{"formula": "ScCu3Se3", "sg": "R-3", "case": "at 10 GPa", "xc": "HSEsol", "theoretical smallest direct gap [eV]": 1.780}
{"formula": "L21 CrCo2Al", "xc": "PBEsol", "volume [Å³/atom]": 11.2}
{"formula": "ZrTi3Si2Ge2", "sg": "Pmmm", "case": "under 12 GPa", "xc": "PBEsol", "density of states within about 0.2 eV of the Fermi level [states/eV per atom]": 0.548}
{"formula": "HfCo2", "sg": "Fd-3m", "xc": "LDA", "remark": "doubtful", "energy of formation [eV/atom]": -0.50, "measured": "formation enthalpy = -118.2 kJ/mol, or -0.4084 eV/atom (298 K, direct synthesis calorimetry)"}
{"formula": "ZrC (zirconium carbide)", "sg": "R3m", "xc": "MACE-MPA-0 (machine-learned potential)", "volume [Å³/atom]": 16.0, "measured": "ZrC (Fm-3m): volume = 12.98 Å³/atom (298 K, diffraction)"}
{"formula": "Sc3B5N8", "sg": "P3m1", "xc": "PBE+D3(BJ)", "density of states within about 0.4 eV of the Fermi level [states/eV per atom]": 0.313}
{"formula": "Li2CoGaF7", "sg": "Imma", "xc": "PBE+U", "energy of formation [eV/atom]": -2.81}
{"formula": "GaAl5P2Sb4", "sg": "Cm", "case": "+1.5% uniaxial strain along [010]", "xc": "PBEsol", "longest distance from Al to its first shell of neighbours [Å]": 2.679, "mean transverse strain [%]": -0.384}
{"formula": "double perovskite barium magnesium tungstate", "sg": "Fm-3m", "xc": "CHGNet 0.3.0 (machine-learned potential)", "volume [Å³/atom]": 13.9, "measured": "volume = 13.32 Å³/atom (diffraction)"}
{"formula": "zinc-blende boron nitride", "case": "+1.5% isotropic strain within the (111) plane", "xc": "PBEsol", "lattice constant a [Å]": 3.641, "density [g/cm³]": 3.417, "mean distance to the nearest neighbour [Å]": 1.560, "shortest distance from N to its first shell of neighbours [Å]": 1.560, "longest distance from N to its first shell of neighbours [Å]": 1.582, "strain normal to the (111) plane [%]": -0.242, "measured": "BN (zinc blende, F-43m): a = 3.615 Å (high-pressure form); unstrained BN (cubic, F-43m): density = 3.49 g/cm³ (polycrystal, compact pressed at 2440 C, no residual graphitic BN, water immersion)"}
{"formula": "CrSBr (chromium sulfide bromide)", "sg": "Pmmn", "case": "FM state", "xc": "rev-vdW-DF2", "lattice constant a [Å]": 3.522, "lattice constant b [Å]": 4.708, "lattice constant c [Å]": 7.978, "density [g/cm³]": 4.116, "mean distance to the nearest neighbour [Å]": 2.422, "measured": "CrSBr (Pmmn): density = 4.099 g/cm³ (single crystal, 294 K, X-ray density, single-crystal X-ray diffraction); CrSBr (orthorhombic FeOCl-type, Pmmn): a = 3.507, b = 4.748, c = 7.934 Å (160 K, Pmnm setting, neutron powder diffraction, on the paper's own axes)"}
{"formula": "calcite-type VBO3", "sg": "R-3c", "case": "+1% biaxial strain in the (0001) plane", "xc": "revPBE", "net moment [μB/atom]": 0.40, "measured": "unstrained VBO3 (R-3c): saturation moment per atom = 0.362 μB (single crystal, static magnetisation)"}
{"formula": "InGa2Al2As5", "sg": "Cm", "case": "-1% biaxial strain in the (001) plane", "xc": "r2SCAN", "hole mass (harmonic mean over directions) [m_e]": 0.188, "energy relative to the unstrained cell [meV/atom]": 2.080, "mean in-plane stress, positive in tension [GPa]": -1.343}
{"formula": "TiO2", "sg": "P42/nmc", "xc": "GW (G₀W₀@LDA)", "theoretical band gap [eV]": 3.90, "measured": "TiO2 (TiO2(B)): band gap = 3.0 eV (n-type)"}
{"formula": "BaSrRu2O6", "sg": "Fm-3m", "case": "-1% isotropic strain within the (111) plane", "xc": "PBEsol", "lattice constant a [Å]": 7.870, "density [g/cm³]": 7.130, "mean distance to the nearest neighbour [Å]": 2.127, "shortest distance from O to its first shell of neighbours [Å]": 1.967, "longest distance from O to its first shell of neighbours [Å]": 1.968, "strain normal to the (111) plane [%]": 0.889}
{"formula": "TaWO5", "sg": "Pmma", "xc": "PET-OMat-S (machine-learned potential)", "remark": "without LO-TO splitting", "top optical phonon [cm-1]": 856}
{"formula": "BaMnO3 (barium manganite)", "sg": "R3m", "case": "ε_biax = +4.5% in the (0001) plane, all other strains zero", "xc": "r2SCAN", "net moment [μB/atom]": 0.20}
{"formula": "Al2B3N4P", "sg": "Imm2", "xc": "PBE", "bulk modulus [GPa]": 227}
{"formula": "BC2N", "sg": "P2221", "case": "-2.4% isotropic strain within the (010) plane", "xc": "rev-vdW-DF2", "remark": "doubtful: it includes the strain energy of another functional's geometry", "energy relative to the unstrained cell [meV/atom]": 30.31}
{"formula": "Li3Ag3NAs", "sg": "P3m1", "xc": "r2SCAN", "density of states within about 0.2 eV of the Fermi level [states/eV per atom]": 0.089}
{"formula": "AsI3 (arsenic triiodide)", "case": "two-dimensional (2D) nanosheet", "xc": "PBE", "mean electron mass [m_e]": 0.47}
{"formula": "YBiIn2O6", "sg": "P-3m1", "case": "+4.5% biaxial strain in the (0001) plane, other dimensions held", "xc": "SevenNet-l3i5 (machine-learned potential)", "energy relative to the unstrained cell [meV/atom]": 54.01, "mean in-plane stress, positive in tension [GPa]": 11.43}
{"formula": "Cd4HgSe5", "sg": "I-4", "xc": "PBE", "lowest optical phonon at the zone centre (negative if imaginary) [cm⁻¹]": 35.71}
{"formula": "Ru", "sg": "Im-3m", "xc": "PBEsol", "volume [Å³/atom]": 13.7, "measured": "Ru (P63/mmc): volume = 13.57 Å³/atom (diffraction)"}